| Crystal | Space group | Functional | Result | measured |
|---|---|---|---|---|
| B4LaOs4 | P42/n, #86 | DFT-r2SCAN | mass density 13.47 g/cm3; energy relative to competing phases -32 meV atom⁻¹; E_coh 7.23 eV per atom; DOS at EF 0.68 per eV per atom | - |
| barium iodide | Fm-3m, #225 | DFT-PBE | mass density 4.47 g/cm3; energy relative to competing phases 4 meV atom⁻¹; E_coh 3.33 eV per atom | BaI2 (Pnma): density 5.15 g/cm³ (printed as specific gravity), cohesive energy 237 kcal/mol |
| As2K2Se6Zr | P-3, #147 | DD-r2SCANH with spin-orbit coupling | smallest vertical gap relative to the band gap Eg, both from DD-r2SCANH 0.10 eV | - |
| Br6CuK2Mn | P21/c, #14 | r2SCAN+U+rVV10 | largest local moment 4.41 Bohr magnetons; saturation magnetic polarisation Js 0.17 T; FM stabilisation energy against the most favourable competing order 6 meV per magnetic atom | - |
| BaZr(BO3)2 | R-3 | r2SCANh | calculated energy band gap 5.8 eV | - |
| bismuth copper oxysulfide | P4/nmm, #129 | DFT-HSE06 | magnetization M 0.0 Bohr magnetons per atom | - |
| Li3SbS4 | Pmn21 | DFT-r2SCAN | r2SCAN-calculated ε_inf 4.10 | - |
| BiCs5SnTe3 | P1, #1 | DFT-HSE06 | calculated energy band gap 1.1 eV | - |
| CoNSc | P4/nmm, #129 | DFT-r2SCAN | magnetization M 0.0 Bohr magnetons per atom | - |
| ordered Rb0.5Na0.5Cu2P | R3m, #160 | DFT-HSE06 | atomic volume 25 Å3/atom | - |
| KNi2Se4V | Pma2, #28 | DFT-r2SCAN | ΔHf -0.8 eV per atom | - |
| F11Fe2Rb7 | C2/c, #15 | r2SCAN+U | largest local moment 3.45 Bohr magnetons; saturation magnetic polarisation Js 0.00 T; FM stabilisation energy against the most favourable competing order -29 meV per magnetic atom | - |
| Bi2InGaO6 | Pm | r2SCAN+rVV10 | atomic volume 14 Å3/atom | - |
| Hf3VNi2Si4 | Cm | DFT-r2SCAN | magnetization M 0.0 Bohr magnetons per atom | - |
| rock-salt neodymium phosphide | - | r2SCAN+rVV10 | ΔHf -1.8 eV per atom | - |
| AuMg3 | Pm-3m, #221 | DFT-PBEsol | atomic volume 19 Å3/atom | AuMg3 (P-3c1): volume 19.96 Å³/atom (diffraction) |
| lithium orthoantimonate | P2/c, #13 | DFT-HSE06 | calculated Eg^dir 5.38 eV; mass density 4.56 g/cm3; energy relative to competing phases -35 meV atom⁻¹ | - |
| Y3MgH4 | P4/mmm | DFT-PBE | ΔHf -0.5 eV per atom | - |
| PrSSbTh | P63mc, #186 | r2SCAN+rVV10 | bulk modulus K 87 GPa | - |
| BiBrO4Y4 | Imma, #74 | DFT-HSE06 | calculated Eg^dir 1.88 eV | - |
| AsScY | I4/mmm, #139 | DFT-PBE | calculated energy band gap 0.0 eV | - |
| half-Heusler MgPdSb | - | DFT-r2SCAN | atomic volume 21 Å3/atom | - |
| tantalum diphosphide | Cmc21, #36 | DFT-r2SCAN | ΔHf -0.7 eV per atom | - |
| A15 CoV3 | - | DFT-r2SCAN | mass density 7.15 g/cm3; energy relative to competing phases -58 meV atom⁻¹; E_coh 4.85 eV per atom; DOS at EF 0.50 per eV per atom | - |
| aluminum orthophosphate | P63, #173 | DFT-r2SCAN | magnetization M 0.0 Bohr magnetons per atom | - |
| Sb3AsTe3 | R3m | r2SCAN+rVV10 | ΔHf 0.0 eV per atom | - |
| Co5Y | P6/mmm, #191 | DFT-PBE | atomic volume 14 Å3/atom | volume 14.02 Å³/atom (diffraction) |
| CsMnCl3 | P63/mmc | r2SCAN+rVV10 | magnetization M 0.0 Bohr magnetons per atom | - |
| BH6InRb2 | P21/m, #11 | DFT-r2SCAN | calculated Eg^dir 1.21 eV | - |
| Hf2Sc | Fd-3m, #227 | DFT-PBE | largest local moment 0.38 Bohr magnetons; saturation magnetic polarisation Js 0.28 T; abs(P(EF)) 54 %; FM stabilisation energy against the most favourable competing order 6 meV per magnetic atom | - |
| CaMn2N2 | I4/mmm | r2SCAN+rVV10 | mass density 4.78 g/cm3; energy relative to competing phases 152 meV atom⁻¹; E_coh 4.40 eV per atom | - |
| CaPr2S4 | I-42d | DFT-HSE06 | ΔHf -2.3 eV per atom | - |